Q: What does r²SCAN give for He_i in ScRe3N6 (P6322)?
A: The E_b of one added He atom is -0.82 eV, the effective volume of one added helium atom is 2.8 Å^3 and the Δμ_tot of the cell upon incorporation of a single He atom is 0.00 Bohr magnetons.

Q: What does r²SCAN give for CuV3N2 (P-6m2) (remark: the magnetic order is undecided)?
A: The largest local moment is 0.40 Bohr magnetons, the μ_0M_s is 0.00 T, the Fermi-level spin polarization magnitude is 0.00 % and the energy by which FM order is favored over the best competing order is -2.7 meV per magnetic atom.

Task: estimate the r²SCAN result for the (20-21) surface of ZrTaPd6 (P63/mmc).
Answer: specific surface energy 1.95 J/m^2

Task: estimate the r²SCAN result for the (110) ε-Fe5Al8 surface.
Answer: specific surface energy 1.50 J/m^2

Task: estimate the r2SCAN+rVV10 result for Ag2CdSn3Se2S6 (R-3m).
Answer: magnetization M 0.00 Bohr magnetons per atom

Q: What does a search for hops corrected in HSE06 (with a learned potential, which alone relaxed some or all structures) give for pyrochlore yttrium pyrogermanate (ion: H, by: interstitial, directions: 3)?
A: The HSE06-calculated migration energy E_m for 3D diffusion of H_i is 0.74 eV.

Task: estimate the r²SCAN result for La3Mg3Ni2Rh (P-62m).
Answer: B_0 61 GPa

Task: estimate the r²SCAN result for the (10-10) surface of Ni3ZnGa2 (P6/mmm) (no spin).
Answer: specific surface energy 1.62 J/m^2

Q: What does r²SCAN give for ScB3O6 (P63/m)?
A: The volume is 12.9 Å³/atom.

Task: estimate the an optimally tuned hybrid (PBE-based) result for Cu3GaAl10O18 (C2/m).
Answer: SR exact-exchange weight from optimal tuning 26.7 % and Wannier function spread (tuning orbital) 0.70 Å²

Task: estimate the LDA result for SrRh6As4 (P-6m2).
Answer: B_0 202 GPa

Task: estimate the r2SCAN+rVV10 result for Li4Ag5CuCd4In10S24 (P1).
Answer: B_0 54 GPa

Q: What does r²SCAN give for Bi13O20 (P23)?
A: The computed E_gap is 0.84 eV.

Task: estimate the r²SCAN result for scandium monosilicide (Cmcm).
Answer: elastic shear modulus 74 GPa and elastic modulus 180 GPa

Q: What does HSEsol give for KBa11Mn23BP24 (Cm)?
A: The calculated density is 4.67 g/cm³ and the energy above the lowest-energy combination of other phases is 34 meV per atom.

Task: estimate the r2SCAN+U result for Na2Ni3O7 (P63/m).
Answer: elastic shear modulus 49 GPa and elastic modulus 125 GPa

Q: What does HSE06 give for zinc-blende ZnS?
A: The computed E_gap is 3.38 eV.
As measured, it has a band gap of 3.6 eV (β, 0 K).

Task: estimate the r²SCAN result for Rh2InSb (Fm-3m).
Answer: B_0 160 GPa

Q: What does r²SCAN give for ZrFeSi (Pnma)?
A: The B_0 is 152 GPa.

Task: estimate the r²SCAN result for Fe4CoZn4 (I4/mmm).
Answer: calculated density 8.08 g/cm³, cohesion energy 3.25 eV atom⁻¹ and Fermi-level density of states 0.371 per eV per atom

Task: estimate the r2SCAN+D4 result for BiSb3Te6 (R-3m).
Answer: B_0 28 GPa
In the lab, BiSb3Te6 (alloy, R-3m) shows a bulk modulus of 39 GPa (ultrasonic pulse-echo).

Q: What does r²SCAN give for Pt2Be (P4/mmm)?
A: The enthalpy of formation is -0.57 eV atom⁻¹.

Task: estimate the r²SCAN result for YV7S14 (P-3).
Answer: enthalpy of formation -1.24 eV atom⁻¹

Q: What does r²SCAN give for the (110) surface of AgZn2AlTe4 (I-42m)?
A: The specific surface energy is 0.33 J/m^2.

Task: estimate the r2SCAN+rVV10 result for zinc tin nitride (Pmc21).
Answer: volume 13.4 Å³/atom

Q: What does r²SCAN give for HgAl (P4/nmm)?
A: The calculated density is 9.59 g/cm³, the energy above the lowest-energy combination of other phases is 182 meV per atom, the cohesion energy is 1.85 eV atom⁻¹ and the Fermi-level density of states is 0.37 per eV per atom.

Task: estimate the r²SCAN result for AcHf2N3 (P-3m1).
Answer: volume 14.0 Å³/atom

Task: estimate the r²SCAN result for YTiSi (I4/mmm).
Answer: largest local moment 0.92 Bohr magnetons, μ_0M_s 0.34 T, Fermi-level spin polarization magnitude 33 % and energy by which FM order is favored over the best competing order 80 meV per magnetic atom

Task: estimate the r²SCAN result for GaRhO3 (R-3).
Answer: B_0 236 GPa

Q: What does r²SCAN give for TiAl2Ge (I-4m2)?
A: The volume is 15.3 Å³/atom.

Task: estimate the PBEsol result for Ir3AlSi3 (P41).
Answer: enthalpy of formation -0.69 eV atom⁻¹

Task: estimate the r²SCAN result for a dilute Cu solute in TiW3 (Immm).
Answer: ΔH_sol(Cu) 1.00 eV, Cu solution enthalpy at saturation 1.35 eV, Cu-induced volume change per dopant atom -2.6 Å^3 and enthalpy of solution at saturation relative to that from the pure element 0.35 eV